| compound | symmetry | system | method | remark | highest phonon wavenumber at q = 0 (without LO–TO splitting) [cm-1] | experiment |
|---|---|---|---|---|---|---|
| monoclinic Sr$_{2}$H$_{4}$SeS$_{3}$ | Cm, monoclinic | -3% uniaxial strain along [001] | PET-OMat-S+D3(BJ) (machine-learned potential) | without LO-TO splitting | 2615 | - |
| rhombohedral Cd$_{2}$Ni$_{3}$Si | R$\bar{3}$m, rhombohedral | - | PBEsol | without LO-TO splitting | 402 | - |
| tetragonal Nb$_{2}$MoRu | P4/mmm, tetragonal | - | vdW-DF2 | without LO-TO splitting | 227 | - |
| hexagonal RbVCl$_{3}$ | P6$_{3}$/mmc, hexagonal | - | HSE06 | not the ground state; without LO-TO splitting | 327 | - |
| NaBeP | P4/nmm | - | PBEsol | without LO-TO splitting | 593 | - |
| cubic YRu | Pm$\bar{3}$m, cubic | - | HSEsol+SOC | without LO-TO splitting | 173 | - |
| Sn4Si3C | P3m1 | +2.25% biaxial strain in the (0001) plane, other dimensions held | MACE-MPA-0 (machine-learned potential) | without LO-TO splitting | 432 | - |
| CsSrH2F | P4/mmm | at 1.5 GPa | r2SCAN | without LO-TO splitting | 1153 | - |
| wurtzite CdS | P6$_{3}$mc, hexagonal | +2.25% shear strain between [0001] and [1-100] | PET-OMat-S+D3(BJ) (machine-learned potential) | without LO-TO splitting | 297 | CdS (F-43m): highest zone-centre phonon = 246 cm⁻¹ (film, 4.1 nm, 100 K, in situ resonant Raman) |
| Sc3AlN4 | I4/mmm | at 10 GPa | r2SCAN | without LO-TO splitting | 644 | - |
| Cd2Zn4S3Se3 | P3m1 | +1% biaxial strain in the (10-10) plane, other dimensions held | PBEsol | without LO-TO splitting | 312 | - |
| trigonal Ga$_{2}$AlBSb$_{4}$ | P3m1, trigonal | -2% biaxial strain in the (0001) plane | PBEsol | without LO-TO splitting | 520 | - |
| orthorhombic Ga$_{3}$AlAs$_{2}$Sb$_{2}$ | Pmm2, orthorhombic | -0.8% biaxial strain in the (100) plane | r2SCAN | without LO-TO splitting | 359 | - |
| trigonal Mg$_{2}$CdP$_{2}$ | P3m1, trigonal | - | PBEsol | without LO-TO splitting | 314 | - |
| trigonal Ti$_{3}$Sn$_{2}$S$_{5}$Se$_{5}$ | P3m1, trigonal | - | rVV10 | without LO-TO splitting | 327 | - |
| Mn3Si4 | I4/mmm | - | r2SCAN | without LO-TO splitting | 497 | - |